{"compound": "zinc-blende gallium(III) nitride", "method": "PBE+rVV10L", "Voigt-Reuss-Hill Poisson ratio ν_VRH": 0.255, "estimated Vickers hardness (empirical correlation) [GPa]": 15.52, "longitudinal sound velocity vl (polycrystalline) [km/s]": 7.242, "S-wave velocity of the polycrystalline material [km/s]": 4.151, "ΘD (elastic) [K]": 605.5, "measured": "Knoop hardness = 1830 kgf/mm², or 17.95 GPa (zincblende); GaN (P63mc): Poisson's ratio = 0.183 (298 K), longitudinal speed of sound = 7.8 km/s (from the single-crystal elastic constants), transverse speed of sound = 4.44 km/s (from the single-crystal elastic constants); GaN (wurtzite, P63mc): Debye temperature = 600 K"}
{"compound": "Ni2PtFe", "space_group": "R-3m", "method": "PET-OMat-S (machine-learned potential)", "lowest Γ-point phonon frequency excluding acoustic modes (imaginary reported as negative) [cm⁻¹]": 71.50}
{"compound": "Nb2O5", "space_group": "Pbam", "system": "+1% uniaxial strain along [010], other dimensions held", "method": "PBEsol", "εs": 19.2, "measured": "unstrained Nb2O5 (amorphous): static permittivity = 40"}
{"compound": "ordered InSe0.25S0.75", "space_group": "P1", "system": "(001) biaxial strain, ε = -0.75%", "method": "PBE+D3(BJ)", "hole effective mass (harmonic mean over directions) [m_e]": 0.294, "energy difference ΔE with respect to the unstrained lattice [meV/atom]": 0.562, "mean in-plane normal stress in the tension-positive convention [GPa]": -0.456}
{"compound": "HgCs2F4", "space_group": "I4/mmm", "system": "P = 2 GPa", "method": "HSE06@PBE", "theoretical lowest direct band-gap energy E_dir [eV]": 5.370}
{"compound": "Ga2AlAsSb2", "space_group": "Imm2", "system": "-1% biaxial strain in the (001) plane", "method": "PET-MAD-S 1.6 (machine-learned potential)", "energy difference ΔE with respect to the unstrained lattice [meV/atom]": 1.416, "mean in-plane normal stress in the tension-positive convention [GPa]": -0.874}
{"compound": "Mo4WZrN6", "space_group": "P3m1", "system": "+3% [1-100] uniaxial strain, lateral dimensions fixed", "method": "CHGNet 0.3.0 (machine-learned potential)", "energy difference ΔE with respect to the unstrained lattice [meV/atom]": 7.203, "uniaxial stress (+ tensile, − compressive) [GPa]": 7.421}
{"compound": "alpha-BiBO", "method": "PBE", "heat of formation [eV/atom]": -2.14}